| Formula | Symmetry | Case | Method | Remark | Calculated VBM–CBM gap [eV] | experiment |
|---|---|---|---|---|---|---|
| Cd2SeTe | P3m1 | +0.8% biaxial strain in the (0001) plane | GGA-PBE | - | 0.19 | - |
| MgZnSn2O6 | R3 | +2% biaxial strain in the (0001) plane | PBE+D3 | - | 1.42 | - |
| CuGaCd | Pmmm | -2.25% biaxial strain in the (001) plane, other dimensions held | GGA-PBEsol | - | 0.00 | - |
| Ba2YNbO6 | Fm-3m | +1.5% uniaxial strain along [111] | mBJ | - | 3.78 | unstrained Ba2YNbO6 (Fm-3m): band gap 3.8 eV (powder, diffuse reflectance) |
| InAlN2 | P3m1 | - | PBE0 | - | 2.90 | Al0.5In0.5N (alloy, wurtzite, P63mc): optical gap 2.56 eV (film, sputtered on sapphire, degenerate n-type 10^20-10^21 cm-3, Burstein-Moss shifted) |
| GaAlN2 | P3m1 | - | HSE06@PBE | - | 4.10 | - |
| cuprite-structure Ag2O | - | - | DFT-LDA | doubtful: the gap is so narrow that the bands may be crossed or inverted | 0.10 | band gap 1.34 eV (powder, UV-Vis diffuse reflectance) |
| zinc blende PbSe | - | - | GW (G₀W₀@PBE) | - | 0.95 | PbSe (Fm-3m): band gap 0.28 eV (direct) |
| 3C-SiC | - | +4.5% shear strain between [001] and [110] | GFN1-xTB (tight binding) | - | 1.77 | unstrained SiC (3C, F-43m): band gap 2.3 eV (indirect) |
| In2GaSb3 | Cmc2_1 | - | DFT-LDA | - | 0.00 | - |
| InGa3As4 | Cc | - | HSE | - | 0.98 | In0.25Ga0.75As (alloy, F-43m): band gap 1.18 eV (film, strained on GaAs, optical measurement) |
| CsTlBr3 | Pm-3m | - | GGA-PBE | - | 0.00 | - |